Calculated properties

At the vdW-DF-cx level, Pb2ZrSnO6 (I4mm, #107) shows a volume of 14.3 Å³/atom.
At the MACE-MPA-0 (machine-learned potential) level, Sc2FeBiO6 (R3, #146) (remark: without LO-TO splitting) shows a top optical phonon of 595 cm-1.
At the DFT (PBEsol) level, Sn4SeTe3 (R-3m, #166) shows an energy of formation of -0.36 eV/atom.
At the AM05+SOC level, rutile SnO2 (P42/mnm) (+3% biaxial strain in the (001) plane, other dimensions held) shows a calculated band gap of 0.49 eV. In experiments on unstrained SnO2 (rutile, P42/mnm), the band gap is 3.7 eV.
According to r²SCAN+rVV10, WMo3S6Se2 (Cm, #8) (at a pressure of 2 GPa) (remark: doubtful) has a mean electron mass of 0.54 m_e.
At the DFT (PBEsol) level, Mg3Sb2 (P-3m1) (-3% biaxial strain in the (10-10) plane, other dimensions held) shows an energy relative to the unstrained cell of 16.06 meV/atom and a mean in-plane stress, positive in tension of -3.526 GPa.
According to DFT (PBE), InGaPAs (R3m) has a volume of 25.1 Å³/atom.
At the PET-OMAD-S (machine-learned potential) level, Ta3Nb3Ge2 (R32, #155) ([0001] axis strained uniaxially by -1.5%) shows a volume of 16.6 Å³/atom.
According to DFT (LDA), MnGe3S2Se2 (Imm2) has a largest spin moment on one atom of 4.706 μB.
At the rVV10 level, PtS2 (P-3m1) shows a calculated band gap of 0.34 eV. Measurements on it find a band gap of 0.7 eV (powder, quoted from Hulliger).
According to DFT (PBEsol), Co2Al5 (P6_3/mmc, #194) ((0001)-plane biaxial strain: -1.5%) has a volume of 13.2 Å³/atom. Measurements on unstrained Co2Al5 (P63/mmc) find a volume of 13.67 Å³/atom (diffraction).
At the LAK level, breithauptite (NiSb) shows a volume of 18.1 Å³/atom. In experiments on it, the volume is 17.28 Å³/atom (diffraction).